barium monosilicide (No. 63)
functional: DFT (PBEsol)
DOS within ~0.2 eV of EF: 0.343 states/eV per atom
arithmetic mean of the Voigt and Reuss shear moduli: 19.02 GPa
VRH Young's modulus: 48.57 GPa
Hill-averaged Poisson ratio: 0.277
polycrystalline longitudinal sound velocity: 3.677 km s⁻¹
S-wave velocity of the polycrystalline material: 2.043 km s⁻¹

SiTaC2 (No. 166)
functional: WC+SOC
DOS within ~0.2 eV of EF: 0.269 states/eV per atom
mean carrier speed at the Fermi energy: 6.570 10⁵ m/s

LuNiC2 (No. 38), with the lattice vectors of LaNiC2
functional: DFT (PBEsol)
DOS within ~0.2 eV of EF: 0.281 states/eV per atom
mean carrier speed at the Fermi energy: 4.306 10⁵ m/s
intraband plasma frequency ωp (isotropic average): 3.341 eV
(ρλ)_avg over directions: 20.43 10⁻¹⁶ Ω m²

Li (Im-3m), at 0.5 GPa
functional: DFT (PBEsol)
DOS within ~0.2 eV of EF: 0.476 states/eV per atom
mean carrier speed at the Fermi energy: 8.345 10⁵ m/s
intraband plasma frequency ωp (isotropic average): 6.797 eV
(ρλ)_avg over directions: 9.200 10⁻¹⁶ Ω m²
measured: Li (Im-3m) at ambient pressure: plasma energy = 6.4 eV (by fitting optical data)

LaS (P63/mmc)
functional: DFT (PBEsol)
remark: doubtful
DOS within ~0.2 eV of EF: 0.697 states/eV per atom

WTiC2 (No. 25)
functional: DFT (PBEsol)
DOS within ~0.2 eV of EF: 0.837 states/eV per atom
mean carrier speed at the Fermi energy: 2.661 10⁵ m/s
arithmetic mean of the Voigt and Reuss shear moduli: 138.2 GPa
VRH Young's modulus: 358.3 GPa
intraband plasma frequency ωp (isotropic average): 4.453 eV
(ρλ)_avg over directions: 8.542 10⁻¹⁶ Ω m²

chromium (No. 229)
functional: DFT (LDA)
DOS within ~0.2 eV of EF: 0.685 states/eV per atom
mean carrier speed at the Fermi energy: 5.542 10⁵ m/s
arithmetic mean of the Voigt and Reuss shear moduli: 134.3 GPa
VRH Young's modulus: 350.7 GPa
single-crystal elastic constant C11: 561.0 GPa
single-crystal elastic constant C12: 170.2 GPa
measured: shear modulus = 115.4 GPa, Young's modulus = 279 GPa (300 K, bulk), C11 = 350 GPa (single crystal, 300 K), C12 = 67 GPa (bcc)

TiNbSiGe (No. 35)
functional: DFT (r2SCAN)
DOS within ~0.2 eV of EF: 0.433 states/eV per atom
mean carrier speed at the Fermi energy: 4.527 10⁵ m/s
intraband plasma frequency ωp (isotropic average): 4.775 eV
(ρλ)_avg over directions: 13.12 10⁻¹⁶ Ω m²